We ran DFT (LDA) on a two-dimensional (2D) nanosheet of Janus SnSSe (5-layer slab) (remark: doubtful) and found that its electron affinity χ is 5.3 eV. We ran DFT-PBE on WC-type niobium mononitride(112̄0) surface (5.9 Å thick) and found that its surface energy γ is 2.8 J m-2. We ran PBE+D3 on KAg3Se2 (C2/m) (remark: doubtful) and found that its density of states within about 0.4 eV of the Fermi energy is 0.049 states/eV per atom. When beta-gallium(II) telluride is calculated with PBE+D3(BJ), the mean atomic volume is 30 Å³/atom. Experiment gives GaTe (C2/m) a volume of 29.94 Å³/atom (diffraction). We ran DFT-PBEsol on hexagonal LiFeN (lithium iron nitride) (P6₃mc, No. 186) and found that its shear modulus (VRH average) is 46.55 GPa, its Young's modulus E in the Hill approximation is 122.0 GPa, its elastic stiffness constant C11 is 298.8 GPa, its elastic stiffness constant C12 is 161.2 GPa, its elastic stiffness constant C13 is 37.39 GPa and its elastic stiffness constant C33 is 100.7 GPa. When a two-dimensional (2D) nanosheet of 1T-germanium(II) iodide (3-layer slab) is calculated with rev-vdW-DF2, the cleaving energy is 0.2 J m-2. When a two-dimensional (2D) nanosheet of monoclinic W₂S₃Se (Pm, No. 6) (2-layer slab) is calculated with PBE+D3(BJ), the theoretical minimum direct band gap is 1.513 eV. We ran SCAN on a neutral vacancy on the palladium sublattice in CsCl-type PdMn (Mn-rich environment, 32 atoms per supercell) (remark: doubtful: it includes the strain energy of another functional's geometry) and found that its ΔEf is 0.8 eV. We ran PBEsol+U on cubic CdZnAl₄O₈ (cadmium zinc aluminum oxide) (F4̄3m, No. 216) and found that its mean atomic volume is 10 Å³/atom. We ran PET-MAD-S 1.6 (machine-learned potential) on lithium incorporated on the palladium sublattice in L11 PtPd (R3̄m, No. 166) (1 out of 16) and found that its substitution energy E_sub is -1.9 eV. We ran DFT-PBE on a neutral vacancy on the cadmium sublattice (next to 2 S and 2 Te) in orthorhombic Zn₂Cd₂S₃Te (Pmm2, No. 25) (32 atoms per supercell) and found that its average outward breathing displacement of the defect's nearest neighbours is -0.303 Å and its maximum host-atom displacement Δr_max is 0.595 Å. When the (110) surface of MoB4 (Immm) (10.1 Å film) is calculated with DFT (LDA) (remark: doubtful: it includes the strain energy of another functional's geometry), the surface energy γ is 2.4 J m-2. We ran DFT-PBE on a film with its surfaces parallel to the (112̄0) planes of intermetallic PdAu (approx. thickness: 7 Å, orientation: {110} (parent cubic basis)) and found that its work function is 4.9 eV. We ran DFT-PBEsol on a (100)-oriented surface of tetragonal Sr₂HfTiO₆ (strontium hafnium titanium oxide) (I4/m, No. 87) (8.4 Å thick) and found that its surface energy γ is 1.2 J m-2. When a (112̄0)-oriented surface of rhombohedral GaAl₃Sb₄ (gallium aluminum antimonide) (R3m, No. 160) (6.5 Å thick) is calculated with BLYP+D3, the VBM depth below vacuum is 4.4 eV. When trigonal In₂AsSb (P3m1, No. 156) is calculated with PET-OMAD-S (machine-learned potential), the mean atomic volume is 31 Å³/atom. We ran DFT-PBEsol on Si substituting for In (site 2 of 2) in In2GaAlN4 (I-4) (1 in 8) and found that its substitution energy E_sub is -1.3 eV. We ran MACE-MPA-0 (machine-learned potential) on a neutral silicon antisite on the germanium site (site 4 of 6) in monoclinic SiGe (Cm, No. 8) (Si-rich environment, 36 atoms per supercell) and found that its ΔEf is 0.0 eV. When a (110)-oriented surface of galena (lead sulphide) (Fm3̄m, No. 225) (8.5 Å thick) is calculated with PW91 (remark: doubtful: it includes the strain energy of another functional's geometry), the surface energy γ is 0.3 J m-2. We ran rSCAN on a two-dimensional (2D) nanosheet of monoclinic Mg₄I₅Br₃ (Cm, No. 8) (2-layer slab) and found that its VBM depth below vacuum is 6.8 eV. We ran DFT-r2SCAN on a neutral vacancy on the nitrogen sublattice (site 1 of 6) in monoclinic AlB₅N₆ (Cm, No. 8) (36 atoms per supercell) and found that its total spin magnetic moment of the cell is 1 μB and its maximum site-projected spin moment is 0.066 μB. We ran DFT-r2SCAN on a (101)-oriented surface of tetragonal BaSrCl₄ (barium strontium chloride) (P4/mmm, No. 123) (12.3 Å thick) (remark: doubtful: it includes the strain energy of another functional's geometry) and found that its surface energy γ is 0.2 J m-2. When Hf3TiO8 (I-42m) is calculated with r²SCANh, the theoretical width of the largest electronic gap close to EF is 4.791 eV and the theoretical energy of the lowest unoccupied state relative to the highest occupied state is 4.791 eV. We ran DFT-PBEsol on a neutral vacancy on the nitrogen sublattice (next to 3 Ge and 1 Mg) in trigonal magnesium germanium nitride (P3m1, No. 156) (36 atoms per supercell) and found that its average outward breathing displacement of the defect's nearest neighbours is -0.017 Å and its maximum host-atom displacement Δr_max is 0.057 Å. When a (010)-oriented surface of orthorhombic Pd₄Co₂Si₃ (palladium cobalt silicide) (Amm2, No. 38) (10.3 Å thick) is calculated with DFT-PBE, the work function is 4.6 eV. When the (100) surface of Pb5S4Se (C2/m) (6.2 Å film) is calculated with DFT-PBE, the electron affinity χ is 3.9 eV. We ran DFT-HSE06 on a neutral Al vacancy (site 4 of 6) in Al6As5Sb (P3m1) (36-atom cell) and found that its theoretical width of the largest electronic gap close to EF is 0.807 eV, its total spin magnetic moment of the cell is 0.995 μB and its maximum site-projected spin moment is 0.080 μB. We ran HSE06@PBE on a two-dimensional (2D) nanosheet of rhombohedral Zn₂PI (R3m, No. 160) (2-layer slab) and found that its theoretical minimum direct band gap is 1.987 eV. We ran PW91 on zincblende SnGe(110) surface (slab thickness 8.8 Å, H-passivated) and found that its electron affinity χ is 4.1 eV. When a two-dimensional (2D) nanosheet of 1T-hafnium(IV) selenide (P3̄m1, No. 164) (4-layer slab) is calculated with DFT (LDA), the electron affinity χ is 5.4 eV. We ran DFT-PBEsol on orthorhombic Sn₂SiGeO₈ (Immm, No. 71) and found that its mean atomic volume is 10 Å³/atom. When a two-dimensional (2D) nanosheet of Sb₂SeS₂ is calculated with DFT-PBE, the average nearest-neighbour interatomic distance is 2.556 Å, the thickness excluding van der Waals radii is 5.314 Å, the lattice constant a is 7.834 Å, the unit-cell edge length b is 10.97 Å, the mean shortest distance from S to any other atom is 2.527 Å and the mean shortest distance from Se to any other atom is 2.694 Å.